- layered perovskite KLaTiO₄: r2SCAN+rVV10 average volume per atom 14 Å³ per atom; vs experiment: volume = 14.20 Å³/atom (298 K, diffraction)
- UCoNi (#74), (010) surface: DFT (r2SCAN) E_surf 2.1 J m⁻²
- ScZr (#187): r2SCAN+rVV10 equilibrium crystal shape (ECS) elongation 1.05, Wulff shape flatness 1, area fraction of the dominant facet family in the Wulff shape 43 %, Wulff-shape surface energy Σγ_hkl A_hkl/ΣA_hkl 1.65 J m⁻², E_f of a 5 nm nanoparticle 0.331 eV per atom, equilibrium morphology sphericity 0.97
- ScNi₃Si₂ (#12): DFT (r2SCAN) K0 168 GPa
- Hf2Ti3Ge4 (Pnma), (111) surface: DFT (r2SCAN) WF 4.2 eV
- Cs₄PbCl₆ (#167): r2SCAN+rVV10 fraction of the positive contribution to thermal expansion canceled by modes with negative Grüneisen parameters at 300 K (r2SCAN) 1 %
- Al₇₂O₇₁N₂₄S (#8): DFT (r2SCAN) average volume per atom 9 Å³ per atom
- SrAu2 (Imma): DFT (LDA) average volume per atom 23 Å³ per atom; vs experiment: volume = 24.15 Å³/atom (diffraction)
- MgNi₂ (#227): r2SCAN+rVV10 average volume per atom 13 Å³ per atom; vs experiment: MgNi2 (P63/mmc): volume = 13.29 Å³/atom (diffraction)
- TiRhZn (#164), (11-20) surface: DFT (r2SCAN) r²SCAN adsorption energy of CO -2.26 eV
- DySbTe₂Se (#160): r2SCAN+rVV10 mass per unit volume 6.55 g cm⁻³, energy above the convex hull of competing phases 37 meV atom⁻¹
- Ge₅F₁₂ (#14): DFT (r2SCAN) K0 15 GPa
- Ca₂P₂S₆ (#14): DFT (r2SCAN) K0 37 GPa
- AgIn3As2Te2 (P-4m2), interstitial F: a hydrogen-like model (on r2SCAN+rVV10's band mass) (remark: a hydrogen-like estimate) defect acceptor level above the valence band edge 0.04 eV, depth of the defect's deepest level from the nearer band edge 0.04 eV
- Ba₂MgO₃ (#71): G0W0@r2SCAN calculated Eg,dir − Eg (G0W0, no excitonic effects) 0.22 eV
- HfTi₂N (#65), (100) surface: RPBE energy of hydrogen adsorption with the revised Perdew–Burke–Ernzerhof (RPBE) functional -1.043 eV